Calculations on rhombohedral Li$_{3}$AgCl$_{4}$ (R$\bar{3}$m) with GGA-PBEsol yield a hole mass (harmonic mean over directions) of 1.832 m_e.

Calculations on Ba2SnTiO6 (P4/mmm) (at 4 GPa) with MS2 yield a hole mass (harmonic mean over directions) of 1.430 m_e.

Calculations on monoclinic SbTaBr$_{8}$ (P2/m) with r²SCAN (remark: doubtful) yield a hole mass (harmonic mean over directions) of 0.862 m_e.

With mBJ, we obtain for Si2GeO6 (C222) (remark: doubtful) a hole mass (harmonic mean over directions) of 4.000 m_e.

Calculations on Cd3ZnSe4 (P3m1) (+4.5% uniaxial strain along [11-20]) with SCAN yield a hole mass (harmonic mean over directions) of 0.271 m_e.

With GGA-PBE, we obtain for MgCd2Zn5Te8 (P3m1) a hole mass (harmonic mean over directions) of 0.268 m_e.

With GGA-PBE, we obtain for alpha-trisilicon tetranitride (+2.4% [11$\bar{2}$0] uniaxial strain, lateral dimensions fixed) (remark: doubtful) a hole mass (harmonic mean over directions) of 1.395 m_e and an energy relative to the unstrained cell of 6.661 meV/atom.

Calculations on β-InSe (P63/mmc) with r2SCAN+rVV10 yield a hole mass (harmonic mean over directions) of 0.221 m_e, a shear modulus (Hill average) of 15.12 GPa, a Young's modulus (Hill average) of 38.42 GPa, an elastic constant C11 of 70.06 GPa and an elastic constant C12 of 23.69 GPa. Experimentally, InSe (3-layer polytype, R3m) has a hole mass of 0.73 m_e (in the basal plane, photoluminescence of acceptor levels).

Calculations on rhombohedral KLiTa$_{2}$O$_{6}$ (R32) with GGA-PBE yield a hole mass (harmonic mean over directions) of 2.157 m_e.

Calculations on a sheet of TaNbSe$_{2}$S$_{2}$I$_{4}$ (+3% in-plane uniaxial strain perpendicular to the shortest lattice vector) with GGA-PBEsol (remark: doubtful) yield a hole mass (harmonic mean over directions) of 1.522 m_e.

With GGA-PBE, we obtain for La2GaAlO6 (P4/mmm) (remark: doubtful) a hole mass (harmonic mean over directions) of 0.872 m_e.

Calculations on tetragonal Ba$_{2}$YNbO$_{6}$ (barium yttrium niobate) (P4/mmm) with LDA (remark: doubtful) yield a hole mass (harmonic mean over directions) of 0.705 m_e.